Calculated properties

CaSeO4 in I41/a was studied in HSE06+D3, where its calculated band gap E_g equals 6.03 eV. LaAs2 in P21/c, monoclinic (start: HSE06) was studied in GW (G0W0 from HSE06), where its calculated band gap E_g equals 0.57 eV. Within HSE06 hybrid DFT, MgAlO(BO3) in Ccc2 is found to have a calculated band gap E_g of 6.53 eV. Within r2SCAN meta-GGA, ThOS in P4/nmm, tetragonal is found to have a calculated band gap E_g of 1.54 eV. When ThOS (P4/nmm) is measured, the band gap is 2.22 eV (single crystal, single-crystal optical absorption). Within HSEsol, Te2SeO7 in Pmn21, orthorhombic is found to have a calculated band gap E_g of 4.51 eV. Cs2AgTaTe4 in Fddd, orthorhombic was studied in r²SCAN+rVV10, where its calculated band gap E_g equals 1.74 eV. AuSi in P63/mmc, hexagonal was studied in r2SCAN meta-GGA, where its calculated band gap E_g equals 0.00 eV. Within r2SCAN meta-GGA, orthorhombic CrVO4 in Cmcm, orthorhombic is found to have a calculated band gap E_g of 1.99 eV. Experimentally, it has a band gap of 2.62 eV (orthorhombic CrVO4-type (phase III), powder, 300 K, optical absorption). Within r2SCAN meta-GGA, Zn4SeS3 in R3m is found to have a calculated band gap E_g of 2.14 eV. KGaTe2 in I-42d, tetragonal was studied in evGW0, where its calculated band gap E_g equals 2.69 eV. Al4SiO8 in C2/m, monoclinic was studied in HSE06 hybrid DFT, where its calculated band gap E_g equals 6.64 eV. In experiments on Al4SiO8 (mullite, Pbam), the band gap is 7.7 eV (single crystal, electron energy loss). Within HSE06 hybrid DFT, PbPr2Se4 in I-42d, tetragonal (remark: 4f levels left out) is found to have a calculated band gap E_g of 2.29 eV. Within HSE06 hybrid DFT, Pr2Ti2O7 in Fd-3m (remark: 4f levels left out) is found to have a calculated band gap E_g of 4.45 eV. Within HSE06 hybrid DFT, DyInO3 in Pnma, orthorhombic (remark: 4f levels left out) is found to have a calculated band gap E_g of 4.25 eV. Within r²SCANh, MgZrO3 in R3c, rhombohedral is found to have a calculated band gap E_g of 6.26 eV. Within HSE06+D3, CIF3 in Cmce, orthorhombic is found to have a calculated band gap E_g of 4.87 eV.